First-principles data

At the HISS+SOC level, barium metaniobate (BaNb2O6) in C2/m (-2.4% uniaxial deformation along [001], cell otherwise fixed) shows a calculated band gap of 5.79 eV. Experimentally, unstrained BaNb2O6 (C2221) has a band gap of 3.84 eV (powder, diffuse reflectance).
According to r2SCAN, MgBePb2As4 in I-4 has a bulk modulus of 54 GPa.
According to optB88-vdW, LiMg2AlSe4 in I-4 has a volume of 25.2 Å³ per atom.
According to HSE06, BaSrZnP2 in Cmc2_1 has a lowest optical phonon at the zone centre (negative if imaginary) of 64.12 cm⁻¹.
According to r2SCAN, CaMg2CdO4 in Cmmm (-3% biaxial strain in the (001) plane) (remark: doubtful: two programs disagree under PBEsol) has a lowest optical phonon at the zone centre (negative if imaginary) of 127.8 cm⁻¹.
According to PBEsol, Ti3GaN in P4/mbm has a lattice constant a of 5.657 Å, a lattice constant c of 4.182 Å, a density of 5.643 g/cm³ and a mean distance to the nearest neighbour of 2.170 Å.
At the r2SCAN level, IrCu7 in P4/mmm shows a resistivity at 300 K of 6.7 μΩ cm.
According to SCAN+rVV10, InGaAl2As2Sb2 in P2 has a hole mass (harmonic mean over directions) of 0.126 m_e.
According to r2SCAN+D3(BJ)-ATM, BaBi2O4 in C2/m (+2.4% biaxial strain parallel to (100)) has a volume of 20.1 Å³ per atom.
At the PBEsol level, NaLiMgS2 in P3m1 shows a shear modulus (Hill average) of 21.83 GPa, a Young's modulus (Hill average) of 55.02 GPa, an elastic constant C11 of 78.69 GPa, an elastic constant C12 of 31.88 GPa and an elastic constant C13 of 20.13 GPa.
At the PBEsol level, Mg2Hg2ZnS5 in R3m (same cell size and shape as Cd2Hg2ZnS5) shows a lowest optical phonon at the zone centre (negative if imaginary) of 24.32 cm⁻¹.
According to r2SCAN, SrCd2C3N6 in C2/m has a hole mass (harmonic mean over directions) of 1.247 m_e, a shear modulus (Hill average) of 20.12 GPa, a Young's modulus (Hill average) of 55.90 GPa, a highest zone-centre vibration of the computed cell of 2080 cm⁻¹, an energy of mixing from CdCN2 and SrCN2 in the R-3m structure of 5.441 meV/atom and a Poisson's ratio (Hill average) of 0.389.
According to HSE06, Zr2N2Te in P6_3/mmc (-2% biaxial strain parallel to (0001)) (remark: without LO-TO splitting) has a top optical phonon of 599 cm⁻¹.
At the N12 level, Hf2Ge2SeS in P4mm shows a shear modulus (Hill average) of 85.12 GPa, a Young's modulus (Hill average) of 210.2 GPa, an elastic constant C11 of 229.4 GPa, an elastic constant C12 of 91.67 GPa, an elastic constant C13 of 83.07 GPa and an elastic constant C33 of 215.5 GPa.
According to HSE06, Y2ScAlN4 in Pmmm has a volume of 12.5 Å³ per atom.
According to PBEsol+D3, BaSr4Te5 in C2/m (remark: doubtful) has a mean electron mass of 0.29 electron masses.